Calculated properties

With MACE-MPA-0+D3(BJ) (machine-learned potential), we obtain for YScGaN3 (Imm2) (+3% biaxial strain in the (001) plane) an average volume per atom of 12.3 Å3/atom.

With GW (G0W0 from PBE), we obtain for PtCs2Cl3I3 (R3m, rhombohedral) a calculated energy gap of 3.13 eV.

With WC, we obtain for an ultrathin sheet of indium(II) telluride an ionisation energy of 5.39 eV.

With PBE, we obtain for CdZn4Te5 (I-4m2) (+0.5% uniaxial strain along [001]) a mh* (harmonic average over directions) of 0.192 mₑ.

Calculations on A15 GaMo3 (Pm-3n, cubic) with PBE yield an average volume per atom of 15.3 Å3/atom. In experiments on it, the volume is 15.05 Å³/atom (35 K, diffraction).

Calculations on LiF (Fm-3m) (+0.5% uniaxial strain along [001]) with r²SCAN yield a calculated energy gap of 10.02 eV. Experimentally, unstrained LiF (Fm-3m) has an optical gap of 12.6 eV (lowest exciton).

With LDA, we obtain for CuNi2Co (P3m1, trigonal) (remark: doubtful: it includes the strain energy of another functional's geometry) a heat of formation of 0.06 eV per atom.

With PBEsol, we obtain for orthorhombic CoMnSi (Pnma, orthorhombic) a magnetic moment per atom of 1.10 Bohr magnetons per atom.

With PW91, we obtain for ReMo (P3m1, trigonal) a density of electronic states g(E) within roughly 0.2 eV on either side of the Fermi level of 1.129 states/eV per atom and an average band velocity magnitude at EF of 3.733 10⁵ m/s.

Calculations on TaZrHf2O8 (Pmm2, orthorhombic) (under biaxial strain of -0.5% in the (001) plane) with PBE yield a strain energy of 1.130 meV per atom and an average in-plane stress (tensile positive) of -2.864 GPa.

With LDA, we obtain for SnPbMg2S4 (Cmmm, orthorhombic) a heat of formation of -0.92 eV per atom.

Calculations on GeSiC2 (P-4m2, tetragonal) (under biaxial strain of -2.25% in the (001) plane) with LDA yield a mh* (harmonic average over directions) of 0.430 mₑ, a strain energy of 15.05 meV per atom and an average in-plane stress (tensile positive) of -9.931 GPa.

Calculations on Al2In3BP6 (Cm, monoclinic) with SevenNet-0 (machine-learned potential) (remark: without LO-TO splitting) yield a top zone-centre optical mode of 560 1/cm.

With PET-OMat-S (machine-learned potential), we obtain for CrRuHfN3 (I4mm, tetragonal) a lowest optical phonon frequency at Γ (imaginary shown as negative) of -190.9 1/cm.

Calculations on SnSi5C6 (P3m1) with GFN1-xTB (tight binding) yield a calculated energy gap of 1.84 eV.

With LDA, we obtain for monoclinic Cr3Se4 (under uniaxial strain of -2% in the [010] direction) a magnetic moment per atom of 1.34 Bohr magnetons per atom.